First-principles data

Within PET-OMat-S (machine-learned potential), Cs4HfGeCl12 in R-3m is found to have a volume per atom of 33.7 Å^3/atom.

ordered W0.25Mo0.75S2 in Cm was studied in GFN1-xTB (tight binding) (remark: doubtful: it relaxed to a cell whose proportions differ from the given one's by over 8%), where its volume per atom equals 17.4 Å^3/atom.

Within SevenNet-0+D3(BJ) (machine-learned potential), ordered Sn0.5Si0.5O2 in P2 is found to have a volume per atom of 14.8 Å^3/atom.

rock-salt PbSe was studied in DFT-PBE, where its volume per atom equals 29.9 Å^3/atom. As measured, it has a volume of 28.45 Å³/atom (120 K, diffraction).

Within rev-vdW-DF2, ordered W0.5Mo0.5O3 in P21/m (uniaxial [001] strain of -3%) is found to have a volume per atom of 12.4 Å^3/atom.

Within DFT-PBEsol, PbFCl in P63/mmc is found to have a volume per atom of 20.4 Å^3/atom. Experimentally, PbFCl (P4/nmm) has a volume of 20.31 Å³/atom (diffraction).

Ga4Te2SeS in P3m1 (+1.2% (0001) biaxial strain) was studied in DFT (LDA), where its volume per atom equals 26.0 Å^3/atom.

PbSiC2 in Pmm2 (at a pressure of 2 GPa) was studied in rev-vdW-DF2, where its volume per atom equals 15.2 Å^3/atom.

Within DFT-r2SCAN, LaScBr4Cl2 in Pm (uniaxial [001] strain of -1.5%) (remark: doubtful: the cell may not be fully relaxed) is found to have a volume per atom of 30.9 Å^3/atom.

B3 BeS was studied in PET-OMAD-S (machine-learned potential), where its volume per atom equals 14.2 Å^3/atom.

Within DFT-PBE, ZrVN2 in P4/mmm (remark: not the ground state) is found to have a volume per atom of 10.8 Å^3/atom.

Cu2TlGaS4 in I-4 was studied in DFT-PBEsol, where its volume per atom equals 20.1 Å^3/atom.

HfNb3C4 in Pmmn was studied in DFT-PBEsol, where its volume per atom equals 11.3 Å^3/atom.

Cd2HgSe3 in I-4m2 was studied in Stillinger-Weber (force field), where its volume per atom equals 27.8 Å^3/atom.

W3MoS5Se3 in Pm (at a pressure of 8 GPa) was studied in rev-vdW-DF2, where its volume per atom equals 17.0 Å^3/atom.

Ag3Ni3Sn2 in Pmm2 was studied in AM05, where its volume per atom equals 15.5 Å^3/atom.